Computed values

In the lab, C6H10AuCl (P41) shows a volume of 10.99 Å³/atom (100 K, diffraction). C6H10AuCl (P41, tetragonal) was studied in r²SCAN+rVV10, where its volume equals 10.4 Å³/atom.
Na2Mn(PO4)F (P21/c) was studied in r²SCAN+U, where its volume equals 12.0 Å³/atom.
Within r2SCAN, Cs3YAc2O6 (C2/m) is found to have a volume of 21.3 Å³/atom.
Within r²SCAN+rVV10, ScSnTe (P4/nmm) is found to have a volume of 24.9 Å³/atom.
Within r2SCAN, LuRuAsO (P4/nmm, tetragonal) is found to have a volume of 15.7 Å³/atom.
Within r2SCAN, InRh4Se8 (F-43m, cubic) is found to have a volume of 22.9 Å³/atom.
La3Zn7Ga4 (C2/m) was studied in r2SCAN, where its volume equals 19.6 Å³/atom.
Within r2SCAN, Ca2Ir4AlGe3 (P-4m2) is found to have a volume of 17.9 Å³/atom.